Computed values

| Compound | Space group | System | Theory | Magnetic moment [μB per atom] | measured |
|---|---|---|---|---|---|
| gamma′-trinickel aluminide | - | +0.8% biaxial strain in the (001) plane | MS0 | 0.25 | unstrained Ni3Al (L12, Pm-3m): saturation moment per atom = 0.0575 μB |
| CaCrOSe | Pmn2_1, orthorhombic | - | HISS | 0.00 | - |
| FeCuN | P4/nmm | at 12 GPa | r²SCAN | 1.14 | - |
| FePd3 | R-3m | - | HSE06 | 1.14 | FePd3 (Pm-3m): saturation moment per atom = 1.1 μB (magnetic induction) |
| Co4Rh | I4/m, tetragonal | +2% biaxial strain in the (001) plane | WC | 1.54 | - |
| ErPtP | F-43m, cubic | - | rVV10+U | 1.00 | - |
| manganese aluminum boride MAB phase | Cmmm, orthorhombic | - | LDA | 0.12 | - |
| Mn2RhGe | P4/mmm, tetragonal | - | HSE06 | 2.06 | - |